Computed values

Calculations on Ca₂F₆Mg (space group P3̄m1, #164) with GGA-PBE yield a formation energy of -3.72 eV per atom. With MACE-MPA-0 (machine-learned potential), we obtain for HgZnSiSe2S2 (space group P-4) (+1.5% biaxial strain in the (110) plane) an energy relative to the unstrained cell of 2.348 meV/atom and a mean in-plane stress, positive in tension of 0.993 GPa. Calculations on F₂OSr₂ (space group Cmmm, #65) with GGA-PBEsol yield an electron effective mass of 0.54 electron masses. Calculations on SiO2 (space group P6222) with PET-MAD-S 1.6+D3(BJ) (machine-learned potential) yield a volume of 13.6 Å³ per atom. As measured, it has a volume of 13.23 Å³/atom (diffraction). Calculations on Hf₂KO₆Sc (space group Amm2, #38) (at 5 GPa) with GGA-PBE yield a volume of 13.5 Å³ per atom. With GGA-PBEsol, we obtain for FeGeRh (space group P6̄2m, #189) a volume of 13.8 Å³ per atom. With GGA-PBEsol, we obtain for Ti6AlSiC4 (space group P-6m2) (+2% biaxial strain in the (0001) plane) an energy relative to the unstrained cell of 11.87 meV/atom and a mean in-plane stress, positive in tension of 7.763 GPa. With DFT-LDA, we obtain for Cu4SbAs (space group P4mm) a density of states within about 0.2 eV of the Fermi level of 0.341 states/eV per atom.